First-principles data

* orthorhombic ordered Sn0.25Ge0.25Si0.5O2 [Imm2, No. 44]: DFT-PBEsol mean atomic volume 9.3 Å3/atom
* stishovite (SiO2) [P42/mnm], N substituting for O, under +1% of biaxial strain in the (001) plane, 6.25% N: DFT (r2SCAN) calculated largest spacing between adjacent energy levels near the Fermi level 4.358 eV, calculated electronic gap between occupied and empty levels 1.555 eV [expt.: undoped SiO2 (P42/mnm): optical gap 8.75 eV (single crystal, 290 K, optical absorption threshold)]
* tetragonal ordered Na0.5Li0.5ScTe2 [P4/mmm, No. 123]: PET-OMat-S (machine-learned potential) Voigt–Reuss–Hill shear modulus 25.65 GPa, polycrystalline Young's modulus (Hill) 64.78 GPa, elastic stiffness constant C11 88.34 GPa, elastic stiffness constant C12 16.66 GPa, elastic stiffness constant C13 20.45 GPa, elastic stiffness constant C33 123.9 GPa
* GaAlN2 [R-3m]: DFT-PBE cell length a 2.949 Å, c-axis lattice parameter 14.46 Å, density 5.704 g cm⁻³, mean nearest-neighbour distance 2.071 Å, mean nearest-neighbour (NN) distance of gallium for a coordination number of 6 2.118 Å